At the SevenNet-l3i5 (machine-learned potential) level, B2 AuTi (Pm-3m) (remark: without LO-TO splitting) shows a maximum zone-center phonon frequency (no LO-TO splitting) of 123 cm-1.
At the PET-OMat-S (machine-learned potential) level, NiCo₈Ag₂ (C2/m) shows a bulk modulus B of 162 GPa.
At the PET-OMAD-S (machine-learned potential) level, AgYTe₂ (C2/m) (remark: without LO-TO splitting) shows a maximum zone-center phonon frequency (no LO-TO splitting) of 173 cm-1.
At the r2SCAN meta-GGA level, RuAgPtNiAl4 (Pmmm) (remark: doubtful: it includes the strain energy of another functional's geometry) shows a ΔE_f of -0.6 eV per atom.
According to DFT-LDA, HgGeBi₂ (I-42d) (remark: doubtful: it includes the strain energy of another functional's geometry) has a ΔE_f of 0.2 eV per atom.
At the r2SCAN meta-GGA level, FeLuNS (P4/mmm) (remark: not the ground state) shows a magnetization M of 1.0 μ_B/atom.
At the r2SCAN meta-GGA level, Ga7As6Sb (R3m) (+2% biaxial strain in the (0001) plane) shows an energy relative to the unstrained structure of 8.658 meV/atom and a ⟨σ_∥⟩ (tension positive) of 2.931 GPa.
According to LAK, Mg₆Te₅Se (C2/m) (uniaxial strain ε = -1.2% along [010]) has a cell volume per atom of 26 A^3/atom.
At the GGA-PBEsol level, Co₆W₇ (R-3m) (biaxially strained by +2.4% in the (10-10) plane) shows a cell volume per atom of 13 A^3/atom.
According to rVV10, C6H10N22O4 (P-1) (at 3 GPa) has a cell volume per atom of 9 A^3/atom. In the lab, C6H10N22O4 (P-1) at ambient pressure shows a volume of 10.11 Å³/atom (173 K, diffraction).
According to PET-OMAD-S (machine-learned potential), ordered Sn₀.₈Ge₀.₂Te (I4/mmm) has a ΔE_f of -0.2 eV per atom.
At the r2SCAN meta-GGA level, Fe3CuSi4 (R3) shows a cell volume per atom of 11 A^3/atom.
At the PBE+U level, NaAgCo2O3 (C2/c) shows a calculated band gap on the k-point mesh, which may exceed the true gap (0 if below 0.1 eV) of 0.58 eV.
According to GGA-PBEsol, MnPd₈ (I4/mmm) (FM) has a cell volume per atom of 14 A^3/atom.
According to SevenNet-l3i5 (machine-learned potential), ZnAu₂Sc₃ (P4/mmm) has a bulk modulus B of 93 GPa.
At the HSE06 hybrid DFT level, ordered Cd₀.₄Hg₀.₂Zn₀.₄Te (I-4m2) shows a calculated smallest direct gap of 1.449 eV.
At the r2SCAN meta-GGA level, Ti₂Ta (Cmmm) shows a ΔE_f of 0.1 eV per atom.
At the GGA-PBEsol level, A15 IrNb₃ (biaxially strained by +2.4% in the (111) plane) shows a cell volume per atom of 17 A^3/atom. In experiments on unstrained IrNb3 (Pm-3n), the volume is 16.92 Å³/atom (diffraction).
At the GGA-PBEsol level, Co3AsO8 (R-3m) (at 10 GPa) shows a cell volume per atom of 10 A^3/atom.
At the SevenNet-0 (machine-learned potential) level, ordered Hf₀.₅Zr₀.₅IrCoIn (P-4m2) (biaxially strained by -1.6% in the (001) plane) shows a cell volume per atom of 17 A^3/atom.
At the BEEF-vdW level, CoRuSrO₆ (P-31m) shows a magnetization M of 0.2 μ_B/atom.
At the PET-OMat-S (machine-learned potential) level, In₂K₃Br₅ (I4/mmm) shows a C44 of 4.43 GPa, a ν_VRH of 0.299, a speed of sound (longitudinal, polycrystalline) of 2.719 km/s, a polycrystalline transverse sound velocity of 1.457 km/s and an elastic-constant Debye temperature T_D of 144.6 K.
According to PET-MAD-S 1.6 (machine-learned potential), HfZn3Ga3 (R-3m) (-0.5% biaxial strain in the (0001) plane) has an energy relative to the unstrained structure of 0.566 meV/atom and a ⟨σ_∥⟩ (tension positive) of -1.036 GPa.
According to GGA-PBEsol, Ta₃B₂ (P4/mbm) has a bulk modulus B of 276 GPa.
According to HSE06 hybrid DFT, Mn3Al2B2 (Cmmm) (no spin) has a DOS within ~0.4 eV of E_F of 0.358 states/eV per atom.
According to r2SCAN meta-GGA, Zr₄BN₃ (Pm-3m) (at p = 6 GPa) has a lattice constant a of 4.618 Å, a density ρ of 7.042 g cm⁻³, an avg. NN distance r_NN of 2.309 Å, a min. N–1NN distance of 2.309 Å, a longest N bond length in the first coordination shell of 2.309 Å and a ΔV/V of -2.410 %.
At the r2SCAN meta-GGA level, AlCrF₆ (P4/mmm) (ordered, space group P4/mmm, 33% unlike pairs) shows a magnetization M of 0.4 μ_B/atom.
At the DFT-LDA level, Cd₇Ir₃ (Im-3m) shows a DOS within ~0.4 eV of E_F of 0.493 states/eV per atom.
According to r2SCAN meta-GGA, ordered Hf₀.₂₅Ti₀.₇₅C (Pmmm) has a density ρ of 6.777 g cm⁻³, an avg. NN distance r_NN of 2.156 Å, a lattice constant a of 3.182 Å, a b of 4.837 Å, a c-axis lattice parameter of 5.891 Å and a C-site bond length averaged over the 12 nearest neighbours of 2.628 Å.
According to r2SCAN meta-GGA, AlHg₂CuTe₄ (Pmn2₁) (uniaxial strain ε = -2% along [100]) has an optical transition energy (median) of 3.535 eV, an energy relative to the unstrained structure of 2.125 meV/atom and a stress along the uniaxial loading direction (positive for tension) of -1.072 GPa.
At the r2SCAN meta-GGA level, ordered Ge₁.₅Si₁.₅C (Pmm2) (uniaxial strain ε = -2.4% along [001]) shows a strong optical absorption onset E_onset at 10 μm⁻¹ of 2.276 eV, a reflectivity at 589 nm of 34.52 %, an index of refraction n for 589 nm light of 3.810, an extinction coefficient k at 589 nm of 0.373, an index of refraction n for 193 nm light of 1.511 and an extinction coefficient k at 193 nm of 3.084.
At the GGA-PBEsol level, LaYScAlO6 (R3) (+0.8% biaxial strain in the (0001) plane) shows a lattice constant a of 5.553 Å, a c-axis lattice parameter of 13.21 Å, a density ρ of 5.590 g cm⁻³, an avg. NN distance r_NN of 2.015 Å, a min. Al–1NN distance of 1.915 Å and a longest Al bond length in the first coordination shell of 1.931 Å.